[GGA-PBEsol] cubic Cs2NaCoF6 (space group Fm-3m): DOS spin polarization near EF = -100 %, largest atomic spin magnetic moment = 3.085 Bohr magnetons
[PW91] monoclinic MnAl2B6 (space group C2/m): net magnetic moment μ = 0.3 μ_B/atom
[PBEsol+D3(BJ)] indium(III) antimonide: G_VRH = 21.41 GPa, Hill-averaged Young's modulus = 55.68 GPa, elastic tensor component C11 = 65.55 GPa, elastic tensor component C12 = 36.89 GPa, elastic tensor component C44 = 28.03 GPa, polycrystalline Poisson's ratio ν (Hill average) = 0.300; vs lab value: shear modulus = 24.2 GPa (zincblende, isotropic polycrystal average), Young's modulus = 61.9 GPa (zincblende, isotropic polycrystal average), C11 = 67.2 GPa (zincblende, 298 K), C12 = 36.5 GPa (single crystal, 298 K, adiabatic), C44 = 30.2 GPa (single crystal, 300 K), Poisson's ratio = 0.298 (isotropic average of measured elastic constants)
[GGA-PBEsol] cubic perovskite magnesium metatitanate: cell volume per atom = 11 A^3/atom; vs lab value: MgTiO3 (R-3): volume = 10.25 Å³/atom (diffraction)
[SevenNet-0 (machine-learned potential)] monoclinic ordered Y3Sc0.5Al0.5N4 (space group C2/m): cell volume per atom = 14 A^3/atom
[GGA-PBEsol] rhombohedral Cd3Hg4S4Se3 (space group R3m): cell volume per atom = 27 A^3/atom
[GGA-PBEsol] Mg2ZnO3 (space group I4/mmm), -1.6% uniaxial strain along [100]: cell volume per atom = 9 A^3/atom
[MACE-MPA-0 (machine-learned potential)] tetragonal Co6Zn2CSe (space group P4/mmm): lowest ω_opt(Γ) (< 0 if imaginary) = -223.4 cm^-1
[SevenNet-0 (machine-learned potential)] orthorhombic Li3TaNb2O9 (space group Cmmm): E_form = -2.4 eV per atom
[r2SCAN meta-GGA] trigonal MgCd2CoO4 (space group P3m1) (remark: not the ground state; doubtful: it includes the strain energy of another functional's geometry): E_form = -1.5 eV per atom
[GGA-PBEsol] hexagonal HfMoN2 (space group P-6m2) (remark: without LO-TO splitting): ω_max(Γ) = 552 cm^-1
[GGA-PBEsol] inverse spinel cadmium orthostannate (space group Imma) (remark: doubtful: it includes the strain energy of another functional's geometry): E_form = -1.4 eV per atom